PBEsol run on tetragonal MnZnCu2Te4 (P-42m, #111) (remark: not the ground state) finished: mean atomic volume = 24.3 Å^3/atom
TPSS run on B2 NiTi (Pm-3m, #221), external pressure of 4 GPa finished: mean atomic volume = 12.9 Å^3/atom [experimental value: NiTi (P21/m) at ambient pressure: volume 13.64 Å³/atom (diffraction)]
PBEsol run on rhombohedral Ti4C3Pb (R-3m, #166) finished: mean atomic volume = 12.5 Å^3/atom
PBEsol run on orthorhombic PdSnS (Pca2_1, #29) finished: mean atomic volume = 19.0 Å^3/atom
r2SCAN run on tetragonal ordered ZnSn0.5Si0.5P2 (I-4, #82) finished: mean atomic volume = 20.7 Å^3/atom
rVV10 run on triclinic C8H8N18O8 (P-1, #2), under biaxial strain of +1% in the (001) plane finished: mean atomic volume = 10.2 Å^3/atom [experimental value: unstrained C8H8N18O8 (P-1): volume 10.31 Å³/atom (85 K, diffraction)]
r2SCAN run on triclinic Y6PbGe3Si4 (P1, #1) finished: mean atomic volume = 22.2 Å^3/atom
PBE run on orthorhombic Pr4Ni4CuAs8 (Amm2, #38) finished: mean atomic volume = 19.4 Å^3/atom
HSE06+D3 run on C8H26B2N4 (P-1) finished: mean atomic volume = 7.4 Å^3/atom
PET-OMAD-S (machine-learned potential) run on orthorhombic La3LuBiSb3 (Amm2, #38), under biaxial strain of -0.75% in the (001) plane (remark: doubtful: it relaxed to a cell whose proportions differ from the given one's by over 8%) finished: mean atomic volume = 32.6 Å^3/atom
rev-vdW-DF2 run on CF5NS2 (P-1) (remark: doubtful: two programs disagree under rev-vdW-DF2) finished: mean atomic volume = 14.7 Å^3/atom [experimental value: volume 15.72 Å³/atom (diffraction)]
r2SCAN+D3(BJ) run on rhombohedral ordered BiSbSe1.5Te1.5 (R3m, #160), R3m atomic arrangement with 20% mixed pairs finished: mean atomic volume = 30.8 Å^3/atom